Simulation summary

Task: estimate the GGA-PBEsol result for Ga1 Li2 Rh1 in F4̄3m, cubic.
Answer: density of states within about 0.2 eV of the Fermi level 0.326 states/eV per atom and mean Fermi velocity 7.843 10⁵ m/s

Task: estimate the GGA-PBE result for CuAu-ordered InGaSb₂ in P4̄m2, tetragonal.
Answer: energy relative to the P3m1 structure -15.86 meV/atom

Task: estimate the optB86b-vdW result for fcc palladium.
Answer: bulk modulus 188 GPa
In experiments on it, the bulk modulus is 180.8 GPa (298 K, isothermal).

Task: estimate the LDA result for Cl1 O2 W1 in P4/mmm, tetragonal.
Answer: density 6.237 g/cm³ and mean distance to the nearest neighbour 2.001 Å

Task: estimate the LAK result for Ge3SiO8 in P2/m.
Answer: electron effective mass 0.33 m_e

Q: What does LDA give for As1 Cl2 Ge1 K1 in P6̄m2, hexagonal (at 4.5 GPa)?
A: The density of states within about 0.2 eV of the Fermi level is 0.962 states/eV per atom.

Task: estimate the GGA-PBE result for Sc1 Si1 Y1 in I4/mmm, tetragonal.
Answer: density of states within about 0.2 eV of the Fermi level 1.268 states/eV per atom, shear modulus (Hill average) 49.24 GPa, Young's modulus (Hill average) 121.0 GPa, elastic constant C11 119.7 GPa, elastic constant C12 52.87 GPa and elastic constant C13 37.33 GPa

Q: What does GGA-PBE give for LiPt2In3 in R3m?
A: The computed band gap is 0.00 eV.

Task: estimate the SevenNet-0 (machine-learned potential) result for Cs1 F6 Na1 Pb2 in R3, rhombohedral.
Answer: shear modulus (Hill average) 8.97 GPa, Young's modulus (Hill average) 24.54 GPa, elastic constant C11 43.30 GPa, elastic constant C12 27.47 GPa, elastic constant C13 25.79 GPa and elastic constant C33 35.50 GPa

Q: What does LDA give for Ir1 Mn3 Mo3 Pt1 in Pm, monoclinic?
A: The density of states within about 0.2 eV of the Fermi level is 1.174 states/eV per atom.

Task: estimate the GGA-PBEsol result for Ce2CdHgO6 in R32 (+2.4% biaxial strain in the (11-20) plane).
Answer: electron effective mass 2.78 m_e

Task: estimate the GGA-PBEsol result for Ba2 O6 Ta1 Ti1 in P4/mmm, tetragonal.
Answer: volume 13.1 Å³/atom

Q: What does MACE-MPA-0+D3(BJ) (machine-learned potential) give for tetragonal Ruddlesden-Popper Sr₃Hf₂O₇ (-1.6% isotropic strain within the (001) plane)?
A: The energy relative to the unstrained cell is 7.748 meV/atom and the mean in-plane stress, positive in tension is -5.475 GPa.

Task: estimate the GGA-PBEsol result for S1 Se1 Zn2 in Pmn2₁, orthorhombic (+1.6% isotropic strain within the (010) plane).
Answer: lowest optical phonon at the zone centre (negative if imaginary) 57.71 cm⁻¹, mean electronic relative permittivity 6.670 and long-wavelength refractive index (mean over directions) 2.583

Task: estimate the PBE+D3(BJ) result for NaPBr4 in Cmcm.
Answer: hole mass (harmonic mean over directions) 1.481 m_e

Q: What does PBE+D3(BJ) give for trigonal Se in P3221 (-2% biaxial strain in the (11-20) plane) (remark: without LO-TO splitting)?
A: The highest zone-center phonon is 209 cm-1.
When unstrained Se (trigonal, P3121) is measured, the highest zone-centre phonon is 233 cm⁻¹ (vibrational spectroscopy).

Task: estimate the HSE result for CrO₃ (chromic anhydride) in Ama2, orthorhombic.
Answer: computed band gap 3.36 eV
In experiments on it, the optical gap is 2.0 eV.

Task: estimate the MACE-MPA-0 (machine-learned potential) result for Ge3 Ir3 Pd1 Si1 in Pm, monoclinic.
Answer: bulk modulus 164 GPa

Task: estimate the EAM (force field) result for Co1 Ni2 Pt1 in P4mm, tetragonal.
Answer: bulk modulus 184 GPa

Task: estimate the CHGNet 0.3.0 (machine-learned potential) result for Nb1 O8 W2 in Cmmm, orthorhombic.
Answer: volume 12.2 Å³/atom

Q: What does GGA-PBE give for F5 Li2 Nb1 O1 in P3₁, trigonal?
A: The hole mass (harmonic mean over directions) is 3.276 m_e.

Task: estimate the RPBE result for Mo1 O4 W1 in Cmmm, orthorhombic (uniaxial strain ε = -1.5% along [010]).
Answer: density of states at the Fermi level 0.319 states/eV per atom

Task: estimate the LDA result for As3 Ga4 P1 in Amm2, orthorhombic.
Answer: electron effective mass 0.05 m_e
In the lab, GaP0.25As0.75 (alloy, F-43m) shows an electron mass of 0.15 m_e (5.7e+18 carriers per cm³, 300 K, n-type, reflectivity and Faraday rotation).

Q: What does SCAN give for Ba3SrTa2O9 in P63/mmc (-2.4% biaxial strain in the (10-10) plane)?
A: The electron effective mass is 1.15 m_e.